DFT results

Task: estimate the DFT (PBE) result for scandium gallium nitride (Sc2GaN3) (P-3m1).
Answer: cell volume per atom 10.9 Å3/atom

Q: What does PET-OMat-S+D3(BJ) (machine-learned potential) give for Sn2S3Se (P21/m) (-0.75% biaxial strain in the (001) plane)?
A: The E(ε) − E(0) is 1.174 meV atom⁻¹ and the average in-plane normal stress (+ tensile, − compressive) is -1.087 GPa.

Task: estimate the DFT (PBEsol) result for Y4As2Se3 (P-6m2).
Answer: second-order elastic constant C44 16.74 GPa, Poisson's ratio (Voigt–Reuss–Hill average) 0.331, longitudinal acoustic velocity (polycrystalline average) 4.224 km s⁻¹, transverse sound velocity v_t of the polycrystalline aggregate 2.124 km s⁻¹ and elastic-constant Debye temperature T_D 237.5 K

Task: estimate the DFT-LDA result for Sn2Si4C3Ge3 (P3m1).
Answer: E_form 0.44 eV atom⁻¹

Task: estimate the DFT (r2SCAN) result for cubic rubidium germanium iodide (cell parameters taken from CsGeI3).
Answer: theoretical bandgap 0.63 eV

Task: estimate the DFT-LDA result for Cu2SSe (P3m1) ((0001) biaxial strain, ε = +0.75%).
Answer: cell volume per atom 17.4 Å3/atom

Q: What does DFT (PBE) give for ZrNbN2 (P-6m2)?
A: The cell volume per atom is 11.4 Å3/atom.

Task: estimate the DFT (PBE) result for beryllium tantalum vanadium carbide (Be2TaVC2) (P-6m2).
Answer: mean density of states in a window of roughly ±0.2 eV centred on E_F 0.492 states/eV per atom

Q: What does DFT-LDA give for strontium titanium oxide (SrTiO3) (R3m) ((11-20) biaxial strain, ε = +0.75%)?
A: The cell volume per atom is 11.6 Å3/atom.
When unstrained SrTiO3 (Pm-3m) is measured, the volume is 11.91 Å³/atom (diffraction).

Q: What does DFT (PBE) give for Cd3SSeTe (P3m1)?
A: The arithmetic mean of the Voigt and Reuss shear moduli is 14.19 GPa, the E_VRH is 38.35 GPa, the second-order elastic constant C11 is 65.33 GPa, the second-order elastic constant C12 is 33.38 GPa, the second-order elastic constant C13 is 29.14 GPa and the second-order elastic constant C33 is 72.49 GPa.

Q: What does hybrid DFT (HSE06) give for an atomically thin sheet of Li4OI2 (in-plane ε_xx = ε_yy = +2.25%)?
A: The E_vac − E_VBM is 6.66 eV.

Task: estimate the optB88-vdW result for W2SSe3 (P3m1).
Answer: theoretical bandgap 0.93 eV

Q: What does DFT-LDA give for TaNbC (P-3m1) (+0.75% biaxial strain in the (11-20) plane)?
A: The cell volume per atom is 13.6 Å3/atom.

Task: estimate the DFT (r2SCAN) result for Co2Ni2SiGe3 (Pm) (uniaxial strain ∥ [010]: -2%).
Answer: mean density of states in a window of roughly ±0.2 eV centred on E_F 0.353 states/eV per atom

Task: estimate the HSEsol result for SnGeSe2 (R-3m) (remark: doubtful: the step to a band edge, which was taken from another method's bands, may not hold here).
Answer: theoretical bandgap 0.00 eV

Task: estimate the DFT (PBEsol) result for SbBiO4 (Cmcm).
Answer: theoretical minimum direct band gap 2.341 eV

Task: estimate the rSCAN result for Ba2Si (Fm-3m) (+1.5% biaxial strain in the (001) plane, other dimensions held) (remark: doubtful: the gap is so narrow that the bands may be crossed or inverted).
Answer: theoretical bandgap 0.11 eV

Q: What does HSE06@PBE give for cubic strontium zirconium oxide?
A: The theoretical minimum direct band gap is 5.585 eV.

Task: estimate the PET-OMAD-S (machine-learned potential) result for tin hafnium selenide (SnHfSe4) (Cmmm).
Answer: cell volume per atom 26.2 Å3/atom

Q: What does GW (G0W0@PBE) give for Sc2O2Se (I4/mmm) (9 GPa)?
A: The theoretical bandgap is 2.67 eV.

Q: What does DFT (PBE) give for Al3NP2 (P3m1)?
A: The cell length a is 3.634 angstrom, the unit-cell parameter c is 9.012 angstrom, the mass density is 2.527 g/cm^3, the nearest-neighbor distance averaged over all atoms is 2.144 angstrom, the shortest P–neighbor distance in the first coordination shell is 2.295 angstrom and the longest center-to-vertex distance in the P coordination polyhedron is 2.362 angstrom.

Q: What does PET-OMat-S (machine-learned potential) give for indium aluminum phosphide (InAlP2) (P-4m2)?
A: The E_form is -0.42 eV atom⁻¹.

Q: What does PBEsol+D3 give for K4Na4SiGe3As8 (C2) ((001) biaxial strain, ε = -2.4%)?
A: The electron band mass is 1.05 mₑ.

Q: What does GFN1-xTB (tight binding) give for CSi7 (Pm)?
A: The mean density of states in a window of roughly ±0.2 eV centred on E_F is 0.051 states/eV per atom.

Task: estimate the GLLB-SC result for KSrCO3F (P-6m2) (-1% biaxial strain in the (0001) plane) (remark: doubtful).
Answer: directionally averaged hole effective mass (harmonic mean) 2.783 mₑ

Q: What does DFT (r2SCAN) give for Cd2SeTe (R-3m) (remark: doubtful: it includes the strain energy of another functional's geometry)?
A: The E_form is -0.49 eV atom⁻¹.

Q: What does DFT (PBE) give for sodium lithium sulfide (Na3LiS4) (P-3m1) (+2.4% biaxial strain parallel to (0001), zero out-of-plane strain) (remark: doubtful)?
A: The directionally averaged hole effective mass (harmonic mean) is 1.202 mₑ.

Task: estimate the DFT (PBE) result for scandium gallium oxide (ScGa3O6) (R3) (remark: doubtful).
Answer: directionally averaged hole effective mass (harmonic mean) 2.353 mₑ

Task: estimate the DFT-LDA result for strontium calcium hafnium oxide (SrCaHf2O6) (I-42m).
Answer: cell volume per atom 12.7 Å3/atom

Q: What does DFT (PBEsol) give for CdZnW2O8 (P2) (-3% biaxial strain in the (001) plane)?
A: The longest center-to-vertex distance in the O coordination polyhedron is 2.402 angstrom and the ε_⊥ (normal to the (001) plane) is 2.726 %.

Q: What does DFT (r2SCAN) give for α-Sn (Fd-3m) (+1.6% uniaxial strain along [001])?
A: The theoretical bandgap is 0.00 eV.
When unstrained Sn (α, Fd-3m) is measured, the band gap is 0.0 eV (300 K).

Q: What does DFT (r2SCAN) give for tantalum niobium carbide (Ta6NbC7) (Immm) ((010) biaxial strain, ε = +1%)?
A: The mean density of states in a window of roughly ±0.4 eV centred on E_F is 0.315 states/eV per atom, the E(ε) − E(0) is 5.802 meV atom⁻¹ and the average in-plane normal stress (+ tensile, − compressive) is 8.046 GPa.